At the HISS level, Ni substituting for Mn in MnBiAsO5 (P-1) (on 1 of 4 sublattice sites) shows a calculated widest gap near the Fermi level of 4.710 eV, a calculated gap between filled and empty levels of 4.710 eV, a net spin moment of the cell of 3 μB and a largest spin moment on one atom of 4.432 μB.
According to HSE06, a neutral Ge vacancy (site 3 of 3) in SnGe3Te4 (Pm) (32-atom cell) has a calculated widest gap near the Fermi level of 0.623 eV and a calculated gap between filled and empty levels of 0.000 eV.
According to DD-r²SCANH, a neutral O vacancy in SrSbAsO6 (P312) (27-atom cell) has a calculated widest gap near the Fermi level of 5.007 eV and a calculated gap between filled and empty levels of 5.007 eV.
According to ωB97X, Cd substituting for Ag in KAg3ZrSe4 (P-43m) (with 8.33% cadmium) (remark: doubtful: the cells may be in different spin or electronic states, so their differences needn't come from the stated change) has a calculated widest gap near the Fermi level of 2.830 eV and a calculated gap between filled and empty levels of 2.830 eV.
At the HSE06 level, Na substituting for K (site 2 of 2) in CsK2InCl6 (R3) (on 1 of 6 sublattice sites) shows a calculated widest gap near the Fermi level of 5.122 eV and a calculated gap between filled and empty levels of 5.122 eV.
According to HSE06, Na substituting for Zr in BaZrO3 (I4/mcm) (on 1 of 8 sublattice sites) (remark: doubtful: the cell isn't fully relaxed) has a calculated widest gap near the Fermi level of 3.613 eV, a calculated gap between filled and empty levels of 0.000 eV, a net spin moment of the cell of 3 μB and a largest spin moment on one atom of 0.455 μB. As measured, undoped BaZrO3 (perovskite, Pm-3m) has a band gap of 5.0 eV (powder, optical spectroscopy).
According to r²SCAN+rVV10, Sb substituting for Se (site 1 of 2) in Pb7S2Se3Te2 (P-1) (on 1 of 6 sublattice sites) has a calculated widest gap near the Fermi level of 0.468 eV and a calculated gap between filled and empty levels of 0.000 eV.
According to M08-SO, Ru substituting for Fe (site 3 of 3) in W2Fe3Al2 (R3m) (1 in 12) has a calculated widest gap near the Fermi level of 2.530 eV and a calculated gap between filled and empty levels of 2.530 eV.
At the MS0 level, layered LiNbO2 shows a calculated widest gap near the Fermi level of 1.893 eV and a calculated gap between filled and empty levels of 1.893 eV.
At the evGW0@r²SCAN level, neutral Mn on the Ni site in Ca3MnNiO6 (R-3c) (supercell of 44 atoms) (remark: not the ground state) shows a calculated widest gap near the Fermi level of 4.125 eV and a calculated gap between filled and empty levels of 4.125 eV.
According to HSEsol, BaCe2ZnS5 (I4/mcm) (remark: doubtful: the cells may be in different spin or electronic states, so their differences needn't come from the stated change) has a calculated widest gap near the Fermi level of 1.507 eV and a calculated gap between filled and empty levels of 1.507 eV.
At the DD-r²SCANH level, ordered Mg0.5Cd0.5S0.75Te0.25 (R3m) shows a calculated widest gap near the Fermi level of 2.035 eV and a calculated gap between filled and empty levels of 2.035 eV.
At the HSE06 level, Y2MnS4 (I41/amd) shows a calculated widest gap near the Fermi level of 2.186 eV, a calculated gap between filled and empty levels of 2.186 eV and a largest spin moment on one atom of 4.547 μB.
According to HSEsol, Sn substituting for Ge in CdZnGeO4 (I212121) (on 1 of 4 sublattice sites) has a calculated widest gap near the Fermi level of 2.919 eV and a calculated gap between filled and empty levels of 2.919 eV.
According to HSE06, Cl substituting for S (next to 3 Mg and 1 Zn) in Mg2Zn3S5 (Imm2) (1 in 15) has a calculated widest gap near the Fermi level of 3.295 eV and a calculated gap between filled and empty levels of 0.000 eV.
At the r²SCAN+D3(BJ)-ATM level, N substituting for O in Cs2TeO2F4 (C2/m) (1 in 8) shows a calculated widest gap near the Fermi level of 1.537 eV and a calculated gap between filled and empty levels of 1.537 eV.